Calculated properties

Crystal	Symmetry	Theory	Volume per atom [Å3/atom]	lab value
Sc3Hf	Pmmn	DFT-LDA	21.7	-
Zr2Ni2Au	P4/mbm	r2SCAN meta-GGA	16.2	-
GaP	P4_2/mnm	SevenNet-l3i5+D3(BJ) (machine-learned potential)	21.4	GaP (F-43m): volume 20.24 Å³/atom (diffraction)
InGeTe3	P-31m	vdW-DF-cx	31.5	-
MgAu2Ga	P63/mmc	r2SCAN meta-GGA	18.1	volume 17.91 Å³/atom (297 K, diffraction)
La2CoGe2	C2/m	DFT (PBEsol)	22.3	-
Sr2PtPd3Al4	P-4m2	PET-OMat-S (machine-learned potential)	20.4	-
NbW4Mo	P3m1	r2SCAN meta-GGA	16.1	-
IrIn2	I4/mcm	PET-MAD-S 1.6 (machine-learned potential)	20.0	-
Hf3Cu4Si2	P-62m	r2SCAN meta-GGA	14.9	-
MgS	P63mc	PET-OMat-S (machine-learned potential)	23.1	MgS (Fm-3m): volume 17.61 Å³/atom (diffraction)
LuLi2Ag3	P-3m1	HSE06 hybrid DFT	18.9	-
MgSc2SnO6	P-3m1	r2SCAN+D3(BJ)-ATM	12.2	-
Sn3Ge3Si4	Imm2	r2SCAN meta-GGA	25.0	-
Ru2Rh3Pt2	C2/m	DFT-LDA	13.6	-
LiScIrSb	F-43m	r2SCAN+D3(BJ)-ATM	16.3	-
Hf3ZrIr4Ni4	Cm	HSE06 hybrid DFT	15.6	-
CoPd	P-3m1	MEAM (force field)	13.0	-
Mg2Zn3Se5	I-4m2	DFT (PBEsol)	23.8	-
AgAl6	I4/mmm	r2SCAN meta-GGA	16.1	-
SnPt2STe4Se	Cm	rVV10	26.6	-
BaAuZn2Ga	Fmm2	DFT (PBEsol)	21.5	-
Ba2SrCaBi2	P-4m2	r2SCAN meta-GGA	41.3	-
La3Rh2AgIn3	P-62m	DFT (PBEsol)	23.1	-